Calculated properties

GGA-PBEsol gives titanium dioxide (#154) a total-energy difference E − E_P3121 of 0.00 meV atom⁻¹.

PBE0@PBE gives Hg2BrI (I4mm) (+3% biaxial strain in the (110) plane) a calculated E_gap of 2.94 eV.

r²SCAN gives TiSnSe₄ (#156) (+2% biaxial strain in the (0001) plane) (remark: doubtful: the gap is so narrow that the bands may be crossed or inverted) a calculated Eg^dir of 0.301 eV.

LAK gives Pb₅SSe₂Te₂ (#160) (-1.2% biaxial strain in the (0001) plane) an electron effective mass m* of 0.17 m0.

PBE+D3(BJ) predicts that ZrMoS₄ (#187) (-1.6% biaxial strain in the (0001) plane) has a cell volume per atom of 18.8 Å3/atom.

revPBE predicts that an isolated sheet of tungsten ditelluride has an electron affinity of 3.57 eV.

LDA predicts that PbGeO2 (P4/nmm) has an electron effective mass m* of 0.37 m0.

GGA-PBEsol gives Ta₅NbC₃ (#8) (-3% biaxial strain in the (100) plane) an electronic DOS in a window of about ±0.2 eV centered on the Fermi energy of 0.276 states/eV per atom, a strain energy per atom of 42.29 meV atom⁻¹ and an average in-plane normal stress (+ tensile, − compressive) of -17.01 GPa.

GFN1-xTB (tight binding) gives HfSi2N4 (Imma) (on the lattice of GeSi2N4) a hole effective mass (harmonic mean over directions) of 0.776 m0.

GGA-PBE predicts that Zn₃Ge₃P₄Cl₄ (#44) (remark: doubtful: the gap is so narrow that the bands may be inverted) has a hole effective mass (harmonic mean over directions) of 0.514 m0.

r2SCAN+D4 gives MgCd₂Se₃ (#156) a cell volume per atom of 27.7 Å3/atom.

PET-OMat-S (machine-learned potential) predicts that lithium zinc thiophosphate (#82) has a cell volume per atom of 22.0 Å3/atom. In the lab, it shows a volume of 20.96 Å³/atom (diffraction).